{"compound": "intermetallic Mo3Co4Sn2", "space_group": "P-3m1, no. 164", "system": "+2.25% [1-100]/[0001] shear strain", "method": "HSE06", "net magnetic moment [μB per atom]": 0.85}
{"compound": "NiOF3", "space_group": "C2/m, no. 12", "method": "rVV10", "largest spin moment on one atom [μB]": 1.894}
{"compound": "In2B2PAs3", "space_group": "Cm, no. 8", "system": "-0.75% biaxial strain parallel to (010)", "method": "HSE03", "calculated band gap [eV]": 0.28}
{"compound": "LiS", "space_group": "I4/mmm", "method": "HSE06", "calculated band gap [eV]": 2.54}
{"compound": "MgZnGa2Al2O8", "space_group": "Imm2", "system": "-0.5% biaxial strain in the (001) plane", "method": "PBEsol", "onset of strong absorption (10 per μm) [eV]": 4.631, "reflectance at 589 nm [%]": 10.32, "refractive index at 589 nm": 1.947, "extinction coefficient at 589 nm": 0.000, "refractive index at 193 nm": 2.104, "extinction coefficient at 193 nm": 0.351}
{"compound": "Cd3MgS2Te2", "space_group": "Pmm2", "method": "r2SCAN", "remark": "without LO-TO splitting", "highest zone-center phonon frequency [cm⁻¹]": 315}
{"compound": "Mg2PbZn2Te5", "space_group": "R3m", "method": "PBEsol", "mean electron effective mass [electron masses]": 0.71}
{"compound": "SrPb2SnTe3S", "space_group": "Pm", "system": "on the lattice of CaPb2SnTe3S", "method": "LDA", "remark": "doubtful", "hole mass (harmonic mean over directions) [m_e]": 0.121}
{"compound": "intermetallic IrCu6", "space_group": "R-3m, no. 166", "method": "MACE-MPA-0 (machine-learned potential)", "volume [Å³ per atom]": 12.5}
{"compound": "hafnium zirconium nickel germanide (HfZr2Ni4Ge4)", "space_group": "Immm, no. 71", "system": "+1% [100] uniaxial strain, lateral dimensions fixed", "method": "HSE06", "density of states within about 0.4 eV of the Fermi level [states/eV per atom]": 0.300, "energy relative to the unstrained cell [meV/atom]": 1.345, "uniaxial stress, positive in tension [GPa]": 2.861}
{"compound": "C6Cl4O2", "space_group": "P21/c, no. 14", "system": "at p = 3 GPa", "method": "r2SCAN+D3(BJ)", "lattice constant a [Å]": 8.173, "lattice constant b [Å]": 5.207, "lattice constant c [Å]": 8.444, "density [g/cm³]": 2.365, "mean distance to the nearest neighbour [Å]": 1.415, "shortest distance from C to its first shell of neighbours [Å]": 1.212, "observed": "C6Cl4O2 (P21/c): a = 8.575, b = 5.69, c = 8.7 Å (single crystal, 100 K, single-crystal X-ray diffraction, on the paper's own axes)"}
{"compound": "C4Br6", "space_group": "C2/m, no. 12", "method": "PBEsol+D3(BJ)", "hole mass (harmonic mean over directions) [m_e]": 1.806}
{"compound": "intermetallic IrNi5", "space_group": "C2/m, no. 12", "method": "r2SCAN", "net magnetic moment [μB per atom]": 0.78}
{"compound": "Si2CGe", "space_group": "Cmm2", "system": "+2% uniaxial strain along [001]", "method": "PBEsol", "volume [Å³ per atom]": 15.1}
{"compound": "AlGa2B2N5", "space_group": "Imm2, no. 44", "system": "+3.6% [010]/[001] shear strain", "method": "HSE06", "calculated band gap [eV]": 4.20}
{"compound": "intermetallic Rh7Ag", "space_group": "Fm-3m, no. 225", "system": "-2.4% biaxial strain parallel to (001)", "method": "vdW-DF3-opt2", "volume [Å³ per atom]": 13.9}
{"compound": "Zr2V2SiGe", "space_group": "I4mm", "method": "PET-OMat-S (machine-learned potential)", "remark": "without LO-TO splitting", "highest zone-center phonon frequency [cm⁻¹]": 354}
{"compound": "ZnGd3O", "space_group": "R-3m", "system": "on the lattice of MgGd3O", "method": "r2SCAN", "density of states within about 0.4 eV of the Fermi level [states/eV per atom]": 0.706, "shear modulus (Hill average) [GPa]": 38.48, "Young's modulus (Hill average) [GPa]": 94.70, "elastic constant C11 [GPa]": 107.8, "elastic constant C12 [GPa]": 34.78, "elastic constant C13 [GPa]": 34.40}
{"compound": "Sc2MnCuGe4", "space_group": "Amm2", "method": "v2-sregTM", "net magnetic moment [μB per atom]": 0.19}
{"compound": "FeSiO3", "space_group": "Pmma", "method": "r2SCAN+rVV10", "volume [Å³ per atom]": 12.1, "observed": "FeSiO3 (Pbca): volume = 10.94 Å³/atom (297 K, diffraction)"}
{"compound": "intermetallic BaSrIn2", "space_group": "R3m, no. 160", "method": "LDA", "calculated band gap [eV]": 0.00}
{"compound": "C6H14Se5", "space_group": "C2, no. 5", "system": "at p = 3 GPa", "method": "LDA", "remark": "doubtful", "hole mass (harmonic mean over directions) [m_e]": 1.322}
{"compound": "Ge4SSe2Te", "space_group": "R3m, no. 160", "method": "r2SCAN+rVV10+SOC", "remark": "doubtful: the gap is so narrow that the bands may be inverted", "hole mass (harmonic mean over directions) [m_e]": 0.306}
{"compound": "InGa6Sb3As4", "space_group": "R3m", "method": "r2SCAN", "volume [Å³ per atom]": 26.2}